Calculated properties

GaGe2Ru3 (space group P4/mmm, tetragonal) | r2SCAN (remark: metallic, and in good metals electrons carry most of the heat) | electronic thermal conductivity by Wiedemann Franz at 300 K 100 W/(m K) | bulk over shear modulus 2.90 | longitudinal sound speed 5.65 km/s | transverse sound speed 2.74 km/s | mean sound speed 3.08 km/s | Debye temperature 385 K | minimum lattice thermal conductivity 1.1 W/(m K)
Ga2LaMgNi2 (space group P-3m1, trigonal) | r2SCAN (remark: metallic, and in good metals electrons carry most of the heat) | electronic thermal conductivity by Wiedemann Franz at 300 K 27 W/(m K) | bulk over shear modulus 2.20 | longitudinal sound speed 4.70 km/s | transverse sound speed 2.50 km/s | mean sound speed 2.79 km/s | Debye temperature 317 K | minimum lattice thermal conductivity 0.79 W/(m K)
Ta2Si (space group I4/mcm) | r2SCAN (remark: metallic, and in good metals electrons carry most of the heat) | electronic thermal conductivity by Wiedemann Franz at 300 K 21 W/(m K) | bulk over shear modulus 1.85 | longitudinal sound speed 5.41 km/s | transverse sound speed 3.03 km/s | mean sound speed 3.37 km/s | Debye temperature 399 K | minimum lattice thermal conductivity 1.0 W/(m K)
ScPdGe (space group P-62m) | r2SCAN (remark: metallic, and in good metals electrons carry most of the heat) | electronic thermal conductivity by Wiedemann Franz at 300 K 15 W/(m K) | bulk over shear modulus 2.20 | longitudinal sound speed 5.40 km/s | transverse sound speed 2.87 km/s | mean sound speed 3.21 km/s | Debye temperature 371 K | minimum lattice thermal conductivity 0.93 W/(m K)
CGaNbZr (space group P-6m2, hexagonal) | r2SCAN (remark: metallic, and in good metals electrons carry most of the heat) | electronic thermal conductivity by Wiedemann Franz at 300 K 14 W/(m K) | bulk over shear modulus 1.65 | longitudinal sound speed 6.46 km/s | transverse sound speed 3.74 km/s | mean sound speed 4.15 km/s | Debye temperature 495 K | minimum lattice thermal conductivity 1.2 W/(m K)
Ag2Pd3Sr (space group P6/mmm, hexagonal) | r2SCAN (remark: metallic, and in good metals electrons carry most of the heat) | electronic thermal conductivity by Wiedemann Franz at 300 K 65 W/(m K) | bulk over shear modulus 2.30 | longitudinal sound speed 4.24 km/s | transverse sound speed 2.22 km/s | mean sound speed 2.49 km/s | Debye temperature 275 K | minimum lattice thermal conductivity 0.66 W/(m K)
Al9BaNi2 (space group P6/mmm, hexagonal) | r2SCAN (remark: metallic, and in good metals electrons carry most of the heat) | electronic thermal conductivity by Wiedemann Franz at 300 K 29 W/(m K) | bulk over shear modulus 1.63 | longitudinal sound speed 6.36 km/s | transverse sound speed 3.70 km/s | mean sound speed 4.10 km/s | Debye temperature 468 K | minimum lattice thermal conductivity 1.1 W/(m K)
B2 RuZr | r2SCAN (remark: metallic, and in good metals electrons carry most of the heat) | electronic thermal conductivity by Wiedemann Franz at 300 K 120 W/(m K) | bulk over shear modulus 2.18 | longitudinal sound speed 5.81 km/s | transverse sound speed 3.10 km/s | mean sound speed 3.46 km/s | Debye temperature 399 K | minimum lattice thermal conductivity 1.0 W/(m K)
HgLi3 (space group Fm-3m, cubic) | r2SCAN (remark: metallic, and in good metals electrons carry most of the heat) | electronic thermal conductivity by Wiedemann Franz at 300 K 36 W/(m K) | bulk over shear modulus 3.16 | longitudinal sound speed 2.69 km/s | transverse sound speed 1.27 km/s | mean sound speed 1.43 km/s | Debye temperature 164 K | minimum lattice thermal conductivity 0.44 W/(m K)
Mo2V (space group Cmcm, orthorhombic) | r2SCAN (remark: metallic, and in good metals electrons carry most of the heat) | electronic thermal conductivity by Wiedemann Franz at 300 K 130 W/(m K) | bulk over shear modulus 2.47 | longitudinal sound speed 6.49 km/s | transverse sound speed 3.32 km/s | mean sound speed 3.72 km/s | Debye temperature 452 K | minimum lattice thermal conductivity 1.2 W/(m K)
CuNi4Zn5 (space group P4/mmm, tetragonal) | r2SCAN (remark: metallic, and in good metals electrons carry most of the heat) | electronic thermal conductivity by Wiedemann Franz at 300 K 150 W/(m K) | bulk over shear modulus 2.76 | longitudinal sound speed 5.20 km/s | transverse sound speed 2.57 km/s | mean sound speed 2.88 km/s | Debye temperature 378 K | minimum lattice thermal conductivity 1.1 W/(m K)
Mo2Si (space group I4/mcm, tetragonal) | r2SCAN (remark: metallic, and in good metals electrons carry most of the heat) | electronic thermal conductivity by Wiedemann Franz at 300 K 21 W/(m K) | bulk over shear modulus 2.01 | longitudinal sound speed 7.15 km/s | transverse sound speed 3.91 km/s | mean sound speed 4.36 km/s | Debye temperature 533 K | minimum lattice thermal conductivity 1.4 W/(m K)
Al3Ca2Ir (space group P63/mmc, hexagonal) | r2SCAN (remark: metallic, and in good metals electrons carry most of the heat) | electronic thermal conductivity by Wiedemann Franz at 300 K 18 W/(m K) | bulk over shear modulus 1.39 | longitudinal sound speed 5.72 km/s | transverse sound speed 3.47 km/s | mean sound speed 3.83 km/s | Debye temperature 424 K | minimum lattice thermal conductivity 0.97 W/(m K)
delta-Ga3Ni5 | r2SCAN (remark: metallic, and in good metals electrons carry most of the heat) | electronic thermal conductivity by Wiedemann Franz at 300 K 53 W/(m K) | bulk over shear modulus 2.51 | longitudinal sound speed 5.63 km/s | transverse sound speed 2.87 km/s | mean sound speed 3.22 km/s | Debye temperature 425 K | minimum lattice thermal conductivity 1.2 W/(m K)
Mo6TiV (space group P4/mmm, tetragonal) | r2SCAN (remark: metallic, and in good metals electrons carry most of the heat) | electronic thermal conductivity by Wiedemann Franz at 300 K 120 W/(m K) | bulk over shear modulus 2.61 | longitudinal sound speed 6.33 km/s | transverse sound speed 3.19 km/s | mean sound speed 3.58 km/s | Debye temperature 429 K | minimum lattice thermal conductivity 1.1 W/(m K)
AsZr3 (space group P42/n, tetragonal) | r2SCAN (remark: metallic, and in good metals electrons carry most of the heat) | electronic thermal conductivity by Wiedemann Franz at 300 K (PBEsol) 3.2 W/(m K) | bulk over shear modulus 1.97 | longitudinal sound speed 5.46 km/s | transverse sound speed 3.00 km/s | mean sound speed 3.35 km/s | Debye temperature 362 K | minimum lattice thermal conductivity 0.84 W/(m K)
LaAg3In2 (space group Cmmm) | r2SCAN (remark: metallic, and in good metals electrons carry most of the heat) | electronic thermal conductivity by Wiedemann Franz at 300 K 35 W/(m K) | bulk over shear modulus 2.24 | longitudinal sound speed 3.82 km/s | transverse sound speed 2.02 km/s | mean sound speed 2.26 km/s | Debye temperature 238 K | minimum lattice thermal conductivity 0.55 W/(m K)
rock-salt CTa | r2SCAN (remark: metallic, and in good metals electrons carry most of the heat) | electronic thermal conductivity by Wiedemann Franz at 300 K 38 W/(m K) | bulk over shear modulus 1.47 | longitudinal sound speed 6.71 km/s | transverse sound speed 4.01 km/s | mean sound speed 4.44 km/s | Debye temperature 592 K | minimum lattice thermal conductivity 1.6 W/(m K) [expt.: Debye temperature 573 K (from elastic constants, per gram-atom basis, average or preferred value)]
L10 FePd (space group P4/mmm) | r2SCAN (remark: metallic, and in good metals electrons carry most of the heat) | electronic thermal conductivity by Wiedemann Franz at 300 K (PBEsol) 320 W/(m K) | bulk over shear modulus 2.45 | longitudinal sound speed 5.30 km/s | transverse sound speed 2.72 km/s | mean sound speed 3.05 km/s | Debye temperature 380 K | minimum lattice thermal conductivity 1.0 W/(m K)
KCu4S3 (space group P4/mmm) | r2SCAN (remark: metallic, and in good metals electrons carry most of the heat) | electronic thermal conductivity by Wiedemann Franz at 300 K 9.4 W/(m K) | bulk over shear modulus 2.46 | longitudinal sound speed 4.16 km/s | transverse sound speed 2.14 km/s | mean sound speed 2.39 km/s | Debye temperature 276 K | minimum lattice thermal conductivity 0.70 W/(m K) [expt.: mean speed of sound 2.208 km/s (polycrystal, ultrasonic measurement)]
YNi4Si (space group Cmmm) | r2SCAN (remark: metallic, and in good metals electrons carry most of the heat) | electronic thermal conductivity by Wiedemann Franz at 300 K 49 W/(m K) | bulk over shear modulus 2.15 | longitudinal sound speed 6.12 km/s | transverse sound speed 3.28 km/s | mean sound speed 3.66 km/s | Debye temperature 460 K | minimum lattice thermal conductivity 1.3 W/(m K)
Sc2ZnZr (space group P4/mmm, tetragonal) | r2SCAN (remark: metallic, and in good metals electrons carry most of the heat) | electronic thermal conductivity by Wiedemann Franz at 300 K (PBEsol) 11 W/(m K) | bulk over shear modulus 1.71 | longitudinal sound speed 5.25 km/s | transverse sound speed 3.01 km/s | mean sound speed 3.34 km/s | Debye temperature 359 K | minimum lattice thermal conductivity 0.82 W/(m K)
CuNiTi4 (space group P4/mmm, tetragonal) | r2SCAN (remark: metallic, and in good metals electrons carry most of the heat) | electronic thermal conductivity by Wiedemann Franz at 300 K 23 W/(m K) | bulk over shear modulus 2.38 | longitudinal sound speed 6.13 km/s | transverse sound speed 3.18 km/s | mean sound speed 3.56 km/s | Debye temperature 431 K | minimum lattice thermal conductivity 1.2 W/(m K)
MgPd2Ga (space group Fm-3m) | r2SCAN (remark: metallic, and in good metals electrons carry most of the heat) | electronic thermal conductivity by Wiedemann Franz at 300 K (PBEsol) 75 W/(m K) | bulk over shear modulus 3.82 | longitudinal sound speed 4.61 km/s | transverse sound speed 2.03 km/s | mean sound speed 2.29 km/s | Debye temperature 278 K | minimum lattice thermal conductivity 0.80 W/(m K)